Calculated properties

trigonal InGa$_5$Sb$_6$ (P3m1, #156), (10$\bar{1}$0) plane strained biaxially by -1%
functional: PET-OMat-S (machine-learned potential)
lowest zone-center optical phonon frequency (negative if imaginary): 24.65 1/cm

LaIr2 (Fd-3m)
functional: MACE-MPA-0 (machine-learned potential)
cell volume per atom: 19 A^3/atom
expt.: volume 18.92 Å³/atom (diffraction)

tetragonal MgCuZn$_2$ (I4/mmm, #139)
functional: WC
near-Fermi-level density of states (DOS, window half-width ≈ 0.2 eV): 0.245 states/eV per atom
mean Fermi velocity ⟨v$_F$⟩: 10.64 10⁵ m/s

tetragonal Ca$_2$LaNbO$_6$ (I4/m, #87)
functional: r²SCAN
electron effective mass m*: 0.97 mₑ

hexagonal TiMoSi (P$\bar{6}$2m, #189)
functional: r2SCAN+rVV10
theoretical band-gap energy: 0.0 eV

half-Heusler MnCoTe, -1.5% uniaxial strain parallel to [111]
functional: r²SCAN
lattice parameter a: 5.834 Å
D$_{calc}$: 8.079 g/cm3
average nearest-neighbor distance: 2.505 Å
shortest center-to-vertex distance in the Mn coordination polyhedron: 2.503 Å
first-shell Mn bond distance (max.): 2.534 Å
average transverse strain: 0.452 %

A15 Fe, under biaxial strain of +2.4% in the (001) plane, other dimensions fixed
functional: PBEsol+DMFT
largest paramagnetic-state d-shell local moment at long times: 2.058 μ_B
maximum instantaneous local moment of a d shell: 2.516 μ_B

YSbO3 (R3m)
functional: MACE-MPA-0 (machine-learned potential)
bulk modulus B: 71 GPa